DFT results

PBE0 gives SnI2 (R-3m) (on the lattice of PbI2) a computed direct band gap of 3.000 eV. In experiments on SnI2 (layered 2H-PbI2 type (1T) monolayer, P-3m1), the band gap is 2.9 eV (monolayer, film, scanning tunnelling spectroscopy). PBE0 predicts that HfSSe (R3m) has a computed direct band gap of 1.739 eV. DFT-PBEsol predicts that B2SbAs (Pm) has a computed direct band gap of 0.741 eV. PBE0@PBE gives InTe (C2/m) (remark: doubtful: the step to a band edge, which was taken from another method's bands, may not hold here) a computed direct band gap of 1.149 eV. Experimentally, InTe (tetragonal TlSe-type, I4/mcm) has a band gap of 0.4 eV (77 K, scanning tunnelling spectroscopy). GW (G0W0@PBE) predicts that Ga3PAs2 (P3m1) has a computed direct band gap of 0.954 eV. DFT-PBEsol predicts that SnTiPb2O6 (P4/mmm) has a computed direct band gap of 2.062 eV. HSE06@PBE predicts that a sheet of GaSbSeTe2 (remark: doubtful) has a computed direct band gap of 1.127 eV. GW (G0W0@PBE) gives InSc2N3 (I4/mmm) (-2.25% uniaxial strain along [001]) a computed direct band gap of 1.478 eV. RPBE predicts that SiC (P3m1) (+3% uniaxial strain along [0001], other dimensions held) has a computed direct band gap of 2.899 eV. Measurements on unstrained SiC (3C, F-43m) find a smallest direct gap of 6.0 eV (298 K). PBE+D3(BJ) gives ZrCl4 (P2/c) a computed direct band gap of 3.609 eV. PBE0@PBE gives Ga2SrO4 (Cc) a computed direct band gap of 5.428 eV. GW (G0W0@PBE) gives ordered MoSSe0.5Te0.5 (P3m1) (-1% biaxial strain in the (0001) plane) a computed direct band gap of 1.624 eV. HSE06@PBE predicts that ordered W0.75Mo0.25Te2 (P-6m2) has a computed direct band gap of 1.341 eV. HSEsol gives BaTe (Fm-3m) (on the lattice of EuTe) a computed direct band gap of 1.911 eV. HSE06@PBE gives GeSi2 (Cm) (-0.75% biaxial strain in the (001) plane) a computed direct band gap of 1.207 eV. HSE06@PBE predicts that Mg3SeTe2 (P-3m1) has a computed direct band gap of 2.197 eV. DFT-r2SCAN predicts that rock-salt PbTe (Fm-3m) has a computed direct band gap of 1.089 eV. In experiments on it, the smallest direct gap is 0.32 eV (rocksalt, 300 K, direct). TPSS gives zinc-blende GaP (F-43m) a computed direct band gap of 1.869 eV. In experiments on it, the smallest direct gap is 2.77 eV (298 K, spectroscopic ellipsometry). HSE06@PBE predicts that gamma-GaSe (R3m) has a computed direct band gap of 1.399 eV. As measured, it has a band gap of 2.0 eV. r2SCAN+rVV10 gives TlNaO2 (R-3m) a computed direct band gap of 1.102 eV. HSE06@PBE predicts that ordered In0.5GaAl0.5O3 (R3) has a computed direct band gap of 4.814 eV. GW (G0W0@PBE) gives ZrMgO3 (P4mm) a computed direct band gap of 3.638 eV. HSE06@PBE predicts that GaIn5P6 (Pm) (-3% uniaxial strain along [010]) has a computed direct band gap of 1.419 eV. HSE06@PBE predicts that ordered Ga0.5Al0.5Sb (P-4m2) has a computed direct band gap of 1.172 eV. r2SCANh gives CuY2KS4 (Cmcm) a computed direct band gap of 1.904 eV. DFT (LDA) gives ordered W0.5Mo0.5SeTe (P3m1) (at 3 GPa) a computed direct band gap of 1.303 eV. AM05 gives SnHfS4 (Imma) (-2.25% biaxial strain in the (010) plane) (remark: doubtful: the gap is so narrow that the bands may be crossed or inverted) a computed direct band gap of 0.048 eV. DFT (LDA) predicts that zinc-blende PbS has a computed direct band gap of 1.013 eV. When PbS (rocksalt, Fm-3m) is measured, the smallest direct gap is 0.41 eV (300 K, direct). DFT-PBE gives Pb2HfBa3O9 (Pmm2) (on the lattice of Ba3HfTi2O9) a computed direct band gap of 0.792 eV. DFT-HSE06 gives AlSc2YN4 (P2/m) a computed direct band gap of 1.304 eV. PBE+U predicts that SrAl2TiO6 (R32) (at 2.5 GPa) has a computed direct band gap of 2.022 eV. rev-vdW-DF2 gives PtSnS4 (P2/m) a computed direct band gap of 1.005 eV.